First-principles data

| crystal | symmetry | case | lab value | method | remark | result |
|---|---|---|---|---|---|---|
| hexagonal Ti₄CdC₂P | P6̄m2 | - | - | GGA-PBEsol | - | frequency of the lowest Γ-point optical mode (negative values denote imaginary frequencies) 76.97 cm-1; phonon-induced electrical resistivity parallel to the basal plane at room temperature 21.46 μΩ-cm; phonon-limited resistivity along the c axis at room temperature 96.20 μΩ-cm; electron-phonon coupling constant λ 0.411; electron MFP at room temperature 4.536 nm |
| RhSn2 | I4/mcm | - | - | r²SCAN | - | ρλ figure of merit for c-axis transport 19.49 10⁻¹⁶ Ω m² |
| Ni5Ag | Cmmm | - | - | r²SCAN | - | volumetric mass density 9.552 g/cc; mean nearest-neighbour distance 2.468 Å; lattice constant a 3.602 Å; length of lattice vector b 10.75 Å; c 3.604 Å; ⟨d_NN⟩ (Ag site, 12-fold coordination) 2.581 Å |
| rhombohedral InBPSb | R3m | - | - | GGA-PBEsol | - | frequency of the lowest Γ-point optical mode (negative values denote imaginary frequencies) 62.82 cm-1 |
| TiPdZn2 | Imm2 | - | - | N12 | - | V/N 14.4 A^3/atom |
| L12 Ni3Fe | Pm-3m | -3% uniaxial strain along [110] | - | r²SCAN | without LO-TO splitting | ω_max(Γ) 316 cm-1 |
| cubic CaYZn₄ | F4̄3m | - | - | PET-OMat-S (machine-learned potential) | - | frequency of the lowest Γ-point optical mode (negative values denote imaginary frequencies) 100.5 cm-1 |
| orthorhombic Lu₃GaO₆ | Cmc2₁ | 12 GPa | - | GGA-PBEsol | - | V/N 11.6 A^3/atom |
| monoclinic BaPbCdO₂Br₂ | Cm | - | - | GGA-PBEsol | without LO-TO splitting | ω_max(Γ) 506 cm-1 |
| Sn2HfGeN4 | Cm | +3% uniaxial strain along [010] | - | r²SCAN+D3(BJ)-ATM | - | static dielectric constant κ 20.0 |
| trigonal CaCd₂Sb₂ | P3̄m1 | 6 GPa | CaCd2Sb2 (P-3m1) at ambient pressure: thermal conductivity 1.06 W/(m K) (295 K, less the electrons' part, measured total less a negligible Wiedemann-Franz part) | GGA-PBEsol | doubtful | average κ_L at room temperature 2.342 W/m-K; lattice contribution to the thermal conductivity normal to the c axis at room temperature 2.361 W/m-K; κ_L,c(300 K) 2.304 W/m-K; isotropic average of the lattice thermal conductivity tensor at room temperature in the absence of isotopic disorder 2.354 W/m-K |
| InAl2N3 | P3m1 | -2% uniaxial strain along [0001] | - | HSE | - | calculated E_g^dir 2.498 eV |
| cubic Nb₆PtAl | Pm3̄ | - | - | HSE12s | - | calculated E_g 0.00 eV |
| tetragonal Zr₄CuZn | P4/mmm | - | - | r²SCAN | - | density of electronic states g(E) within roughly 0.2 eV on either side of the Fermi level 0.811 states/eV per atom |
| rhombohedral NaCeS₂ | R3̄m | with the lattice vectors of NaCeSe₂ | - | GGA-PBEsol | - | net magnetization 0.25 μB per atom |
| trigonal HfTaN | P3m1 | with the lattice vectors of HfZrN | - | PET-OMat-S (machine-learned potential) | - | frequency of the lowest Γ-point optical mode (negative values denote imaginary frequencies) 76.71 cm-1 |
| TiMoSi2C4 | P3m1 | - | - | r²SCAN+SOC | - | V/N 11.7 A^3/atom |
| rhombohedral Ba₃Sc₄O₉ | R3̄ | (112̄0) plane strained biaxially by +4.5%, remaining dimensions unchanged | - | GGA-PBEsol | without LO-TO splitting | ω_max(Γ) 633 cm-1 |
| monoclinic Hf₂ZrTi₃N₆ | C2/m | - | - | GGA-PBEsol | - | density of electronic states g(E) within roughly 0.4 eV on either side of the Fermi level 0.381 states/eV per atom |
| C15b MgCu₄Sn | - | - | a = 7.042 Å | r²SCAN | - | lattice constant a 6.989 Å; volumetric mass density 7.727 g/cc; mean nearest-neighbour distance 2.607 Å; shortest Mg–neighbor distance in the first coordination shell 2.897 Å; maximum first-shell bond length around magnesium 3.026 Å |
| tetragonal Mg₂LaZn₂ | I4/mmm | (110) plane strained biaxially by -3%, remaining dimensions unchanged | - | SevenNet-l3i5 (machine-learned potential) | without LO-TO splitting | ω_max(Γ) 260 cm-1 |
| Sc4AuZn3 | P4/mmm | - | - | PET-MAD-S 1.6 (machine-learned potential) | - | C44 54.78 GPa; Poisson's ratio (Voigt–Reuss–Hill average) 0.288; polycrystalline longitudinal elastic wave velocity v_l 4.636 km s⁻¹; transverse elastic wave velocity in the polycrystal 2.529 km s⁻¹; Debye temperature from elastic constants 316.1 K |
| LaScAu2O6 | P2/m | - | - | HSE | - | calculated E_g 1.05 eV |
| hexagonal Pt₅Rh | P6̄2m | - | - | GGA-PBEsol | - | Poisson's ratio (Voigt–Reuss–Hill average) 0.385; polycrystalline longitudinal elastic wave velocity v_l 4.344 km s⁻¹; transverse elastic wave velocity in the polycrystal 1.880 km s⁻¹; Debye temperature from elastic constants 257.1 K |
| Sc2AsSe | P4/mmm | - | - | PET-OMAD-S (machine-learned potential) | - | enthalpy of formation -1.61 eV atom⁻¹ |
| α-cristobalite GeO2 | P41212 | -1% biaxial strain in the (100) plane | - | GGA-PBEsol | - | energy relative to the unstrained structure 0.459 meV per atom; average in-plane stress (tensile positive) -0.500 GPa |
| orthorhombic TaNbV₂O₁₀ | Amm2 | - | - | SevenNet-0 (machine-learned potential) | - | V/N 16.4 A^3/atom |
| tetragonal CaRu₂Sb₂ | I4/mmm | with the lattice vectors of LaRu₂Sb₂ | - | r²SCAN | - | intrinsic resistivity at 300 K 23.5 μΩ-cm |
| monoclinic TiTa₄Mo | C2/m | -0.75% strain applied along the [100] axis | - | HSE | - | calculated E_g 0.00 eV |
| V3Mo5 | P4/mmm | -1% biaxial strain in the (001) plane | - | r²SCAN | - | density of electronic states g(E) within roughly 0.2 eV on either side of the Fermi level 0.538 states/eV per atom; energy relative to the unstrained structure 4.227 meV per atom; average in-plane stress (tensile positive) -4.902 GPa |
| tetragonal Hf₃Zr₃Rh₄Cu₂ | I4/mmm | - | - | HSE | - | enthalpy of formation -0.68 eV atom⁻¹ |
| SnHfSi2O7 | C2 | - | - | GGA-PBEsol | - | Debye temperature from elastic constants 477.7 K |